DFT results

Formula  Symmetry  Case  Method  Result  experimental value
CuBr  Pa-3  at 2 GPa  DFT (PBEsol)  lattice parameter a 6.709 Å; theoretical density 6.310 g/cm³; mean nearest-neighbour distance 2.405 Å; minimum first-shell distance around Br 2.405 Å; largest Br–ligand distance in the first coordination shell 2.596 Å; relative volume change -2.896 %  CuBr (zincblende, F-43m) at ambient pressure: density 5.169 g/cm³ (single crystal, 300 K, X-ray density)
ZrTi2MoSi8  C222  -2.4% uniaxial strain along [001]  SevenNet-0 (machine-learned potential)  E(ε) − E(0) 4.197 meV atom⁻¹; uniaxial stress σ (positive in tension) -3.996 GPa  -
rhombohedral AlPN<sub>2</sub>  R3m  -  MACE-MPA-0 (machine-learned potential)  lowest Γ-point phonon frequency excluding acoustic modes (imaginary reported as negative) -421.9 1/cm  -
δ-GaSe  P6<sub>3</sub>mc  -  DFT (r2SCAN)  average electron effective mass 0.14 mₑ  GaSe (phase not stated): electron mass 0.3 m_e (along c, direct-gap conduction band minimum)
orthorhombic Sn  Imma  ε<sub>biax</sub> = -4.5% in the (001) plane  DFT (PBE)  volume 28 Å3/atom  unstrained Sn (I41/amd): volume 27.05 Å³/atom (diffraction)
rhombohedral LaScAl<sub>2</sub>O<sub>6</sub>  R3  -  MACE-MPA-0+D3(BJ) (machine-learned potential)  volume 10 Å3/atom  -
tetragonal TiTaRu<sub>2</sub>  P4/mmm  ε<sub>biax</sub> = +2% in the (110) plane  PET-MAD-S 1.6 (machine-learned potential)  E(ε) − E(0) 9.874 meV atom⁻¹; mean in-plane normal stress in the tension-positive convention 4.949 GPa  -
Hg6S5Se  P3m1  -  Stillinger-Weber (force field)  G<sub>Hill</sub> 23.18 GPa; E<sub>Hill</sub> 62.20 GPa; elastic tensor component C<sub>11</sub> 98.23 GPa; elastic tensor component C<sub>12</sub> 51.55 GPa; elastic tensor component C<sub>13</sub> 46.58 GPa; elastic tensor component C<sub>33</sub> 102.7 GPa  -
orthorhombic LaScO<sub>3</sub>  -  +4.5% uniaxial strain parallel to [100]  AM05  calculated minimum direct band gap 3.878 eV  unstrained LaScO3 (Pnma): band gap 6.0 eV (onset of optical conductivity)
half-Heusler TaFeSb  F-43m  +1% biaxial strain in the (001) plane  DFT (PBEsol)  hole conductivity effective mass (directional harmonic mean) 0.979 mₑ; E(ε) − E(0) 4.041 meV atom⁻¹; mean in-plane normal stress in the tension-positive convention 3.830 GPa  -
orthorhombic SnO  Pmn2<sub>1</sub>  -  DFT-LDA  hole conductivity effective mass (directional harmonic mean) 0.845 mₑ  -
tetragonal Ta<sub>2</sub>Co  I4/mcm  ε<sub>biax</sub> = -1% in the (001) plane  DFT (PBE)  lattice parameter a 6.065 Å; unit-cell edge length c 5.015 Å; theoretical density 15.15 g/cm³; mean nearest-neighbour distance 2.568 Å; minimum first-shell distance around Co 2.507 Å; largest Co–ligand distance in the first coordination shell 2.598 Å  unstrained Ta2Co (I4/mcm): a = 6.116, c = 4.969 Å (diffraction)